We ran DFT-PBEsol on AgMg2AlO4 (I-42m) and found that its atomic volume is 12.2 Å3/atom. When SrAu2Ga (#166) is calculated with DFT-HSE06, the atomic volume is 24.1 Å3/atom. When W4Cr (#87) is calculated with DFT-r2SCAN, the atomic volume is 15.1 Å3/atom. We ran vdW-DF2 on ordered Mg0.5Hg0.25Zn0.25Te (#121) and found that its atomic volume is 36.1 Å3/atom. We ran DFT-PBEsol on NaScTe2 (R-3m) and found that its atomic volume is 28.1 Å3/atom. We ran DFT-r2SCAN on Ti2PtRe (#123) and found that its atomic volume is 15.2 Å3/atom. When Pd5Cd (P2/m) is calculated with DFT-PBEsol (remark: doubtful: it relaxed to a cell whose proportions differ from the given one's by over 8%), the atomic volume is 15.1 Å3/atom. When Mg4SnSe2Te3 (R3m) is calculated with DFT-r2SCAN, the atomic volume is 25.2 Å3/atom. We ran PET-OMat-S (machine-learned potential) on Sc2Se3 (Immm) (+1% uniaxial strain along [010]) and found that its atomic volume is 24.9 Å3/atom. When ordered Mg0.5Zn0.5Se0.25Te0.75 (#8) is calculated with DFT-PBEsol, the atomic volume is 28.8 Å3/atom. We ran PET-OMat-S (machine-learned potential) on WAu2 (Immm) and found that its atomic volume is 16.9 Å3/atom. When ordered In0.5GaAl0.5NP (#6) is calculated with HISS, the atomic volume is 16.1 Å3/atom. We ran r2SCAN+SOC on LaAuSe2 (#58) (biaxially strained by -4.5% in the (010) plane) and found that its atomic volume is 27.8 Å3/atom. When V6PtGa (#200) is calculated with DFT-PBEsol, the atomic volume is 13.3 Å3/atom. When chalcopyrite AgGaS2 (uniaxial strain ∥ [001]: -0.75%) is calculated with DFT-HSE06, the atomic volume is 21.7 Å3/atom. Measurements on unstrained AgGaS2 (I-42d) find a volume of 21.15 Å³/atom (diffraction). When Sc2O3 (#12) is calculated with DFT-PBEsol, the atomic volume is 11.9 Å3/atom. Measurements on Sc2O3 (Ia-3) find a volume of 11.89 Å³/atom (296 K, diffraction).